DFT results

Calculations on an ultrathin sheet of HfSnS2Se2 (uniaxial Δa/a_0 = +1%, with a the shortest lattice vector) with DFT-PBE yield an in-plane transverse strain of -0.284 %. Calculations on an ultrathin sheet of ZrTiSb2Br2 (lattice fixed to that of ZrTiAs2Br2) with DFT (LDA) yield a work function Φ of 4.91 eV. With DFT-PBE, we obtain for PtCoPd6 (No. 166) a density of states within about 0.2 eV of the Fermi energy of 1.260 states/eV per atom, a spin polarization around the Fermi energy of -22.59 % and a largest local magnetic moment (spin contribution) of 2.179 Bohr magnetons. Calculations on Ga3AlP3As (Cm) with DFT (r2SCAN) (remark: doubtful) yield an average electron effective mass of 0.15 mₑ. With MACE-MPA-0 (machine-learned potential), we obtain for Ga2AlAs3 (No. 8) (-0.5% uniaxial deformation along [100]) a volume per atom of 23.5 Å3/atom. Calculations on CsCl-type indium(II) telluride with DFT (r2SCAN) yield a volume per atom of 28.7 Å3/atom. Measurements on InTe (Fm-3m) find a volume of 29.22 Å³/atom (diffraction). Calculations on 1T-hafnium(IV) selenide (+1.6% uniaxial deformation along [11-20]) with PET-MAD-S 1.6+D3(BJ) (machine-learned potential) yield a frequency of the lowest Γ-point optical mode (negative values denote imaginary frequencies) of 110.1 cm^-1. With DFT-PBE, we obtain for RbNiFeAs2 (I-4m2) a crystal density of 5.504 g/cm^3, a mean nearest-neighbour distance of 2.572 angstrom, a lattice parameter a of 3.817 angstrom, a c-axis lattice parameter of 14.49 angstrom and an average distance from the Rb site to its 20 nearest neighbors of 3.815 angstrom. With LAK, we obtain for LaVO2S (P4/mmm) (remark: not the ground state) a magnetic moment per atom of 0.39 μ_B/atom. With PBE+D3(BJ), we obtain for BiSbSTe2 (R3m) (+2.4% biaxial strain in the (0001) plane) a lattice parameter a of 4.298 angstrom, a c-axis lattice parameter of 28.13 angstrom, a crystal density of 6.843 g/cm^3, a mean nearest-neighbour distance of 2.949 angstrom, a distance from bismuth to the closest atom in its first coordination shell of 3.044 angstrom and a first-shell Bi bond distance (max.) of 3.292 angstrom. With DFT-PBEsol, we obtain for BaLiTeF (No. 129) a computed E_g (direct) of 2.551 eV. With DFT-PBE, we obtain for tin(IV) oxide (No. 137) a computed bandgap of 0.39 eV. Measurements on SnO2 (rutile, P42/mnm) find a band gap of 3.7 eV (0 K). With SevenNet-l3i5 (machine-learned potential), we obtain for BaSrHf2O6 (Fm-3m) (remark: without LO-TO splitting) a highest-frequency Γ mode without LO–TO splitting of 812 cm^-1. With PET-OMat-S (machine-learned potential), we obtain for RuCo2NiSi8 (No. 160) a single-crystal elastic constant C44 of 52.82 GPa, a Poisson's ratio (Voigt–Reuss–Hill average) of 0.359, a v_L (polycrystal) of 6.420 km s⁻¹, a transverse elastic wave velocity in the polycrystal of 3.013 km s⁻¹ and a Debye temperature derived from elastic moduli of 423.7 K. With optB86b-vdW, we obtain for cubic strontium tin oxide a volume per atom of 13.6 Å3/atom. Measurements on SrSnO3 (Pnma) find a volume of 13.13 Å³/atom (diffraction). With PBE0, we obtain for rhombohedral barium titanium oxide a computed bandgap of 4.75 eV. When BaTiO3 (P4mm) is measured, the band gap is 3.1 eV (single crystal). Calculations on an ultrathin sheet of lead dichloride (uniaxial Δa/a_0 = +0.5%, with a the shortest lattice vector) with DFT-PBEsol yield a mean nearest-neighbour distance of 2.895 angstrom, a thickness between the outermost atoms of 2.986 angstrom, a distance from chlorine to the closest atom in its first coordination shell of 2.895 angstrom and a first-shell Cl bond distance (max.) of 2.898 angstrom. With DFT-PBEsol, we obtain for Mo4CoPtNi2 (No. 123) a magnetic moment per atom of 0.13 μ_B/atom. Calculations on FeNiHf2O6 (No. 146) ((0001) plane strained biaxially by +1.5%) with DFT-PBEsol (remark: doubtful) yield an E(ε) − E(0) of 11.64 meV/atom. Calculations on Mn2NiZn (No. 123) (-1% uniaxial deformation along [100]) with DFT-PBEsol yield a volume per atom of 12.3 Å3/atom. Calculations on AgFeZn2F7 (No. 74) with PBE+U yield a volume per atom of 13.1 Å3/atom. Calculations on M'-type yttrium orthotantalate with CHGNet 0.3.0 (machine-learned potential) yield a frequency of the lowest Γ-point optical mode (negative values denote imaginary frequencies) of 100.9 cm^-1. With DFT-PBEsol, we obtain for ordered Rb0.5K0.5Au (No. 225) (under 3 GPa pressure) a volume per atom of 27.3 Å3/atom. With SCAN, we obtain for ReSSe (R3m) a density of states within about 0.2 eV of the Fermi energy of 0.633 states/eV per atom and a ⟨v_F⟩ of 3.842 10⁵ m/s.